Calculated properties

HSE run on AlSiS₃ (C2/m, #12) finished: calculated smallest direct gap = 3.66 eV
HSE run on BaPbZrPoO₆ (C2/c, #15) finished: calculated smallest direct gap = 3.17 eV, density = 7.97 g cm⁻³, ΔE vs. competing phases = 77 meV/atom
HSE run on PdSiS (P2₁3, #198) finished: calculated smallest direct gap = 1.46 eV
HSE06+D3 run on KO2 (Immm) finished: calculated smallest direct gap = 2.64 eV, density = 2.36 g cm⁻³, ΔE vs. competing phases = -108 meV/atom; vs measured: KO2 (tetragonal, I4/mmm): density 2.14 g/cm³ (298 K)
HSE run on Tl₃AsS₃ (P2₁3, #198) finished: calculated smallest direct gap = 2.17 eV
HSE run on breyite (CaSiO₃) (P-1, #2) finished: calculated smallest direct gap = 6.59 eV
HSE06+D3 run on Ag₂CdSiTe₄ (I-42m, #121) finished: calculated smallest direct gap = 1.24 eV, calculated band gap in the presence of spin-orbit coupling = 1.01 eV, density = 6.01 g cm⁻³, ΔE vs. competing phases = 18 meV/atom
HSE run on Be3SiO5 (P21) finished: calculated smallest direct gap = 8.29 eV
HSE run on BaMgZnP2 (P3m1) finished: calculated smallest direct gap = 1.94 eV
r²SCAN run on Be₃Zr₂O₇ (P-42₁m, #113) finished: calculated smallest direct gap = 4.25 eV
HSE run on Zn₂Ge₂As₃P (C2, #5) finished: calculated smallest direct gap = 1.30 eV, calculated band gap in the presence of spin-orbit coupling = 1.24 eV, density = 5.00 g cm⁻³, ΔE vs. competing phases = 3 meV/atom
HSE run on Sc2Au3Sb3 (Imm2) finished: calculated smallest direct gap = 0.72 eV
HSE run on KNa₃InGa₃BiSb₁₅ (Pm, #6) finished: calculated smallest direct gap = 0.67 eV
r²SCANh run on Pb₄La₄Ti₇O₂₄ (R3, #146) finished: calculated smallest direct gap = 3.46 eV, density = 7.10 g cm⁻³
HSE run on Li₃InP₂ (Cmce, #64) finished: calculated smallest direct gap = 1.92 eV, calculated band gap in the presence of spin-orbit coupling = 1.90 eV, density = 3.03 g cm⁻³, ΔE vs. competing phases = 9 meV/atom; vs measured: Li3InP2 (I41/acd): band gap 1.99 eV (powder, UV-Vis reflectance)
r²SCAN run on AgAlGe₂As₄ (I-4, #82) finished: calculated smallest direct gap = 0.24 eV
HSE run on Sm6TaO12 (R-3) (remark: 4f levels left out) finished: calculated smallest direct gap = 1.78 eV
HSE run on Zn₆Se₇ (C2/c, #15) finished: calculated smallest direct gap = 2.22 eV
r²SCAN+U run on CaYNbVO₆ (Pc, #7) finished: calculated smallest direct gap = 1.23 eV, calculated band gap in the presence of spin-orbit coupling = 1.22 eV
HSE run on ScSe₂ (C2/m, #12) finished: calculated smallest direct gap = 1.69 eV
HSE run on Cu₃Ag₃Sn₄Ge₆P₁₂ (R3m, #160) finished: calculated smallest direct gap = 0.58 eV, density = 5.33 g cm⁻³, ΔE vs. competing phases = 41 meV/atom
HSE run on KNaCaSiS₄ (P2₁, #4) finished: calculated smallest direct gap = 4.17 eV, density = 2.20 g cm⁻³, ΔE vs. competing phases = 42 meV/atom
HSE run on ZrSnO4 (Pca21) finished: calculated smallest direct gap = 4.66 eV, calculated band gap in the presence of spin-orbit coupling = 4.60 eV
r²SCAN run on CaLaAgSeS₂ (R3m, #160) finished: calculated smallest direct gap = 2.39 eV